1. KLaSn2O6 in I-42m: DFT-PBE atomic volume 13.7 Å³ per atom
2. rhombohedral NiAl in R-3m: SevenNet-l3i5 (machine-learned potential) atomic volume 12.5 Å³ per atom [experiment: NiAl (Pm-3m): volume = 11.96 Å³/atom (diffraction)]
3. cubic SrTiO<sub>3</sub> in Pm-3m, -1% biaxial strain in the (110) plane: DFT-PBE atomic volume 12.1 Å³ per atom [experiment: unstrained SrTiO3 (Pm-3m): volume = 11.91 Å³/atom (diffraction)]
4. rhombohedral HgPbSTe in R3m: DFT-PBEsol atomic volume 31.0 Å³ per atom
5. orthorhombic Pt<sub>5</sub>NiSi<sub>3</sub> in Amm2, -2% biaxial strain in the (001) plane: CHGNet 0.3.0 (machine-learned potential) (remark: doubtful: it relaxed to a cell whose proportions differ from the given one's by over 8%) atomic volume 14.6 Å³ per atom
6. orthorhombic Ti<sub>4</sub>CN<sub>3</sub> in Cmmm, -2% biaxial strain in the (001) plane: DFT (LDA) atomic volume 9.0 Å³ per atom
7. hexagonal MnAs in P6<sub>3</sub>/mmc, started as P63/mmc: DFT-PBEsol atomic volume 14.8 Å³ per atom [experiment: MnAs (Pnma): volume = 16.73 Å³/atom (diffraction)]
8. tetragonal ordered Hf<sub>0.5</sub>Zr<sub>0.5</sub>O<sub>2</sub> in P-4m2, +1.6% biaxial strain in the (110) plane: DFT-PBE atomic volume 11.7 Å³ per atom
9. monoclinic HfPtS<sub>4</sub> in P2/m, +1.5% biaxial strain in the (100) plane: SevenNet-0+D3(BJ) (machine-learned potential) atomic volume 19.1 Å³ per atom
10. LiGaO2 in Cmmm: SevenNet-l3i5 (machine-learned potential) atomic volume 11.6 Å³ per atom [experiment: LiGaO2 (Pna21): volume = 10.75 Å³/atom (diffraction)]
11. rutile HfO2 in P42/mnm, +3% uniaxial strain along [110]: SevenNet-0+D3(BJ) (machine-learned potential) atomic volume 12.8 Å³ per atom [experiment: unstrained HfO2 (P21/c): volume = 11.53 Å³/atom (diffraction)]
12. Zn2SSe in P3m1, -0.75% uniaxial strain along [0001]: PET-OMat-S (machine-learned potential) atomic volume 21.8 Å³ per atom
13. rhombohedral GeC in R-3m: DFT-PBE atomic volume 12.6 Å³ per atom
14. monoclinic ordered W<sub>0.5</sub>Mo<sub>0.5</sub>Te<sub>2</sub> in Cm, at 2 GPa: PET-OMat-S+D3(BJ) (machine-learned potential) atomic volume 23.5 Å³ per atom
15. ThCr2Si2-type BaPd<sub>2</sub>As<sub>2</sub>, +3.6% biaxial strain in the (001) plane: DFT-PBEsol atomic volume 21.4 Å³ per atom
16. trigonal ordered Zr<sub>5</sub>Al<sub>0.5</sub>Ga<sub>0.5</sub>Sn<sub>3</sub> in P-31m: PET-MAD-S 1.6 (machine-learned potential) atomic volume 21.5 Å³ per atom
17. CdMg3O4 in Pm: MACE-MPA-0 (machine-learned potential) atomic volume 13.2 Å³ per atom
18. orthorhombic BaSr<sub>2</sub>Ti<sub>3</sub>O<sub>9</sub> in Cmmm: WC atomic volume 12.1 Å³ per atom
19. tetragonal ordered In<sub>0.25</sub>Sc<sub>0.5</sub>Ga<sub>0.25</sub>N in I-4m2: DFT-PBE atomic volume 11.6 Å³ per atom
20. Mn2P2S3Se3 in R3, +0.5% biaxial strain in the (0001) plane: rev-vdW-DF2 atomic volume 21.5 Å³ per atom
21. tetragonal Ba<sub>3</sub>Ca<sub>3</sub>GaBiO<sub>2</sub> in P-4m2: revPBE+D3(BJ) atomic volume 27.3 Å³ per atom
22. cubic TiO<sub>2</sub> in Fd-3m: PBEsol+U atomic volume 25.5 Å³ per atom [experiment: TiO2 (P42/mnm): volume = 10.39 Å³/atom (300 K, diffraction)]
23. Ba2CuH6 in Cmce: PET-MAD-S 1.6 (machine-learned potential) atomic volume 13.4 Å³ per atom
24. Mn3Fe3GaSi in R3m, +0.5% uniaxial strain along [0001]: DFT-PBE (remark: doubtful) atomic volume 11.7 Å³ per atom